At the the learned potential PET-MAD, at its own relaxed structure and not DFT's level, tantalum telluride (Ta₂Te₃) (C2/m) shows a volume in a learned potential, at its own relaxed structure of 27.93 Å³ per atom, a formation energy in a learned potential, at its own relaxed structures of -0.426 eV per atom and an energy above rivals in a learned potential, at its own relaxed structures of -26 meV per atom. In experiments on Ta2Te3 (C2/m), the volume is 25.83 Å³/atom (diffraction). At the the learned potential PET-MAD, at its own relaxed structure and not DFT's level, the Hf-Al compound HfAl (P4/mmm) shows a volume in a learned potential, at its own relaxed structure of 18.42 Å³ per atom, a formation energy in a learned potential, at its own relaxed structures of -0.419 eV per atom and an energy above rivals in a learned potential, at its own relaxed structures of 54 meV per atom. In experiments on HfAl (Cmcm), the formation enthalpy is -79.79 kJ/mol, or -0.4135 eV/atom (direct synthesis calorimetry).